Simulation summary

YVO2(SeO3)2 in Aem2, No. 39
functional: HSE06+D3
computed minimum vertical gap between the valence and conduction bands: 2.73 eV
computed energy gap including spin-orbit interaction: 2.71 eV
volumetric mass density: 4.71 g/cm³
energy relative to competing phases: 12 meV atom⁻¹
lab value: band gap 2.7 eV (powder, UV-vis diffuse reflectance); YVO2(SeO3)2 (phase not stated): density 4.571 g/cm³ (orthorhombic, space group Amb2 setting, X-ray diffraction)